Calculated properties

[r²SCAN] tetragonal yttrium iridium phosphide (YIr3P) (I4mm, No. 107): density = 13.96 g/cm³, energy above competing phases = -4 meV/atom, cohesive energy = 6.66 eV/atom, states at Fermi level = 0.51 per eV per atom
[r²SCAN] monoclinic scandium selenide (Sc5Se6) (C2/m, No. 12): resistivity at 300 K of a square wire 8 nm wide in r2SCAN, with any correction for spin-orbit coupling = 42.6 μΩ cm, Drude lifetime of the electrons at 300 K in r2SCAN, with any correction for spin-orbit coupling = 9.1 fs, phonon-limited resistivity at 77 K by Ziman's formula in r2SCAN, with any correction for spin-orbit coupling = 5.25 μΩ cm, plasma energy in r2SCAN, with any correction for spin-orbit coupling = 3.80 eV, rise of the phonon-limited resistivity with temperature at 300 K in r2SCAN, with any correction for spin-orbit coupling = 0.367 % per K, ratio of the highest to the lowest resistivity by direction = 1.79
[HSE06, with r2SCAN's spin-orbit correction] tetragonal silver copper niobium selenide (AgCu2NbSe4) (P-42m, No. 111): theoretical band gap in the photodiode = 2.00 eV
[full matrix elements in PBEsol, on HSE06's bands] orthorhombic strontium lanthanum oxide (Sr2La2O5) (Cmce, No. 64): electron mobility from full matrix elements = 16 cm²/(V s)
[r²SCAN] tetragonal La-Cu-Bi compound La2CuBi4 (P-4m2, No. 115): shear modulus = 31 GPa, Young's modulus = 78 GPa
[HSE06] monoclinic Y2S3 (yttrium sesquisulfide) (C2/m, No. 12): theoretical band gap = 1.4 eV [observed: Y2S3 (monoclinic, P21/m): band gap 2.58 eV]
[linear response in r2SCAN] orthorhombic yttrium zinc sulfide (Y3ZnS2) (Cmcm, No. 63), spin-orbit: if heavy: electron-phonon coupling λ = 0.55
[r²SCAN] chalcopyrite copper gallium disulfide: lattice thermal conductivity in its best direction at 300 K by the Boltzmann equation in r2SCAN = 11.91 W/(m K)
[r²SCAN] MnCo3Ge2 (P-3m1): net moment = 1.0 μB per atom
[HSE06] rhombohedral aluminum tungsten oxide (Al6WO12) (R-3, No. 148): theoretical least direct gap = 4.71 eV, theoretical band gap with spin-orbit coupling = 4.56 eV
[r²SCAN] B2 RuZr: energy of formation = -0.7 eV per atom [observed: formation enthalpy -137 kJ/mol (calorimetry)]
[Boltzmann equation in PET-OMat, on a structure that the potential relaxed and DFT didn't] YCu3Cr4O12 (Im-3), temperature: 300 (remark: without scattering by spins): lattice thermal conductivity along b at 300 K by the Boltzmann equation in a learned potential = 5.90 W/(m K), lattice thermal conductivity along c at 300 K by the Boltzmann equation in a learned potential = 5.90 W/(m K)